Computed values

When D019 Co3Mo is calculated with MACE-MPA-0 (machine-learned potential), the cell volume per atom is 11.6 A^3/atom. In experiments on it, the volume is 11.69 Å³/atom (diffraction).
We ran DFT-r2SCAN on the (0001) rhombohedral Ga2Li3 surface [R-3m] (13.8 Å thick film) and found that its vacuum work function is 4.43 eV.
When Li2BaMgAsPO8 [P3] is calculated with DFT-PBE (remark: doubtful: it includes the strain energy of another functional's geometry), the mixing energy relative to Li2BaMgP2O8 and Li2BaMgAs2O8 in the P-3 structure is 6.006 meV per atom.
When a neutral vacant hafnium site (Va_Hf) (site 1 of 2) in monoclinic ordered Hf0.75Zr0.25N [Cm] (40-atom supercell, referenced to the pure elements) is calculated with DFT-r2SCAN (remark: doubtful: it includes the strain energy of another functional's geometry), the energy of formation is 3.72 eV.
When a two-dimensional structure of rhombohedral ordered Ge0.5Si0.5CrSe3 [R3] (2 layers thick) is calculated with HSEsol (remark: doubtful), the ionization potential is 6.27 eV.
We ran PW91 on a neutral Ba-on-Sr antisite in SrBaF4 [P4/mmm] (24-atom cell) and found that its computed largest Eg near the Fermi energy is 6.666 eV and its computed energy separation between the highest filled and lowest empty states is 6.666 eV.
When monoclinic Cl2H4MnO2 [C2/m] is calculated with DFT-r2SCAN (remark: not the ground state), the formation energy is -1.26 eV per atom. Measurements on Cl2H4MnO2 (C2/m) find a formation enthalpy of -1092 kJ/mol, or -1.2575 eV/atom (monoclinic).
When monoclinic ordered Mg0.75Zn0.25SiO3 [C2] is calculated with MACE-MPA-0 (machine-learned potential), the cell volume per atom is 11.4 A^3/atom.